DFT results

Ca$_{3}$Be$_{2}$Cu$_{2}$As$_{4}$ [P-3m1] / SCAN / density of states within about 0.4 eV of the Fermi level 0.122 states/eV per atom
Tl$_{3}$Cd$_{2}$Cl$_{7}$ [I4/mmm] / PBEsol / mean electron effective mass 0.46 electron masses
Ti$_{4}$RhAu$_{3}$ [I4/mmm] / AM05 / calculated band gap 0.0 eV
YCu$_{4}$Zn$_{2}$ [I4/mmm] / LDA / density of states within about 0.2 eV of the Fermi level 0.446 states/eV per atom
Mg$_{3}$In$_{2}$O$_{6}$ [R3m] / AK13 / mean electronic relative permittivity 3.128 / long-wavelength refractive index (mean over directions) 1.769
HfSSe [P-3m1] / SCAN (remark: doubtful: it includes the strain energy of another functional's geometry) / formation energy -1.6 eV per atom
Y$_{2}$ScRh$_{3}$Ni$_{3}$In$_{3}$ [Imm2] / r²SCAN / volume 17 Å³ per atom
Sr$_{2}$Zr$_{3}$O$_{8}$ [C2/m] / MACE-MPA-0 (machine-learned potential) / shear modulus (Hill average) 36.98 GPa / Young's modulus (Hill average) 98.57 GPa / highest zone-centre vibration of the computed cell 588.8 cm⁻¹ / Poisson's ratio (Hill average) 0.333 / longitudinal speed of sound in a polycrystal 5.647 km/s / transverse speed of sound in a polycrystal 2.828 km/s
indium(II) selenide (InSe) [Pnnm] / PET-OMAD-S (machine-learned potential) / shear modulus (Hill average) 17.58 GPa / Young's modulus (Hill average) 44.15 GPa / highest zone-centre vibration of the computed cell 219.6 cm⁻¹ / Poisson's ratio (Hill average) 0.256 / longitudinal speed of sound in a polycrystal 2.920 km/s / transverse speed of sound in a polycrystal 1.672 km/s
Si$_{2}$S$_{3}$O [C2], biaxially strained by +3% in the (010) plane, cell otherwise fixed / HSE06 / mean distance to the nearest neighbour 1.887 Å / shortest distance from S to its first shell of neighbours 2.126 Å / longest distance from S to its first shell of neighbours 2.150 Å
CsRbLi$_{2}$Hg$_{2}$Te$_{4}$ [Cmm2] / SCAN (remark: doubtful: it includes the strain energy of another functional's geometry) / energy of mixing from CsLiHgTe2 and RbLiHgTe2 in the Cmme structure 1.595 meV/atom
Nb$_{5}$W [C2/m] / PBEsol / bulk modulus 200 GPa
Ta2Si [I4/mcm], -3% biaxial strain in the (001) plane / r²SCAN (remark: without LO-TO splitting) / highest zone-center phonon frequency 452 cm⁻¹
PbCd$_{3}$Se$_{3}$Te [Pmm2], -3% (010) biaxial strain / MACE-MPA-0+D3(BJ) (machine-learned potential) / energy relative to the unstrained cell 5.814 meV/atom / mean in-plane stress, positive in tension -0.880 GPa
ZrCo$_{3}$B [Pm-3m], at the lattice parameters of ZrRh$_{3}$B / GAM (remark: without LO-TO splitting) / highest zone-center phonon frequency 568 cm⁻¹
sodium tetrahydridogallate (NaGaH$_{4}$) [Cmcm] / r2SCAN+D3(BJ) / volume 13 Å³ per atom [lab value: volume = 13.32 Å³/atom (diffraction)]
ZnSb2Te [R3m] / optB88-vdW / volume 32 Å³ per atom
K$_{2}$TlCl$_{3}$ [Immm], biaxially strained by +1.5% in the (100) plane, cell otherwise fixed / PBEsol (remark: without LO-TO splitting) / highest zone-center phonon frequency 135 cm⁻¹
LiF$_{2}$ [P-1] / r²SCAN / static dielectric constant 6
caesium auride oxide (Cs$_{3}$AuO) [Pm-3m] / SevenNet-0 (machine-learned potential) / volume 40 Å³ per atom [lab value: Cs3AuO (P63/mmc): volume = 37.49 Å³/atom (diffraction)]
AgSn$_{2}$Te$_{3}$ [Immm], under uniaxial strain of +3% in the [010] direction / PET-MAD-S 1.6 (machine-learned potential) / volume 30 Å³ per atom
CdSnSe$_{2}$ [P4/mmm] / PBEsol / lowest optical phonon at the zone centre (negative if imaginary) 40.62 cm⁻¹
MgIn$_{2}$S$_{2}$Te$_{2}$ [C2] / r2SCANh / calculated band gap 2.1 eV
chalcopyrite copper indium ditelluride, under uniaxial strain of -3% in the [100] direction / WC (remark: without LO-TO splitting) / highest zone-center phonon frequency 182 cm⁻¹